{"compound": "Sn₃HfO₈", "space_group": "P4̄2m", "system": "at p = 2 GPa", "method": "PBEsol", "harmonic average of the effective mass of holes over crystal directions [m_0]": 1.312}
{"compound": "Au2Br3", "space_group": "R-3c", "method": "HSEsol", "calculated band gap [eV]": 0.00}
{"compound": "CsCl-type RbF", "method": "PBE+D3(BJ)", "GH [GPa]": 14.56, "aggregate Young's modulus Y (VRH) [GPa]": 37.95, "E − E_rocksalt [meV per atom]": 75.46, "Poisson's ratio from the Hill-averaged bulk and shear moduli": 0.303, "measured": "RbF (Fm-3m): shear modulus = 12.7 GPa (single crystal, Voigt-Reuss-Hill average of single-crystal constants); RbF (NaCl structure, Fm-3m): Young's modulus = 33.35 GPa (polycrystal, 298 K, Voigt-Reuss-Hill average of single-crystal constants, from single-crystal elastic constants), Poisson's ratio = 0.299 (polycrystal, 298 K, Voigt-Reuss-Hill average of single-crystal constants, from single-crystal elastic constants)"}
{"compound": "Cd₅ZnP₂BiAs", "space_group": "Amm2", "system": "-1.5% biaxial strain parallel to (001)", "method": "MACE-MPA-0 (machine-learned potential)", "volume per atom [Å³/atom]": 26.6}